DFT results

At the r2SCAN+rVV10 level, AsCaNSr2 [P4/mmm, #123] shows a gap slope with pressure of -15.6 meV/GPa, a calculated gap slope with log volume of 0.90 eV, a calculated least direct gap slope with log volume of 0.90 eV and a hydrostatic bulk modulus of 57.9 GPa.

According to DFT-r2SCAN, Ag2Nb4O11 [Cc] has a gap slope with pressure of -3.5 meV/GPa, a calculated gap slope with log volume of 0.49 eV, a calculated least direct gap slope with log volume of 0.18 eV and a hydrostatic bulk modulus of 139 GPa.

At the r2SCAN+U level, chromium orthoniobate [I4_1md, #109] shows a gap slope with pressure of -9.8 meV/GPa, a calculated gap slope with log volume of 2.19 eV, a calculated least direct gap slope with log volume of 1.93 eV, a log moment slope with log volume of 0.24 and a hydrostatic bulk modulus of 222 GPa. When CrNbO4 (alloy, P42/mnm) is measured, the bulk modulus is 180 GPa.

At the r2SCAN+rVV10 level, C12H12Na2O14Rb2 [P-1] shows a gap slope with pressure of -58.1 meV/GPa, a calculated gap slope with log volume of 1.07 eV, a calculated least direct gap slope with log volume of 0.92 eV and a hydrostatic bulk modulus of 18.4 GPa.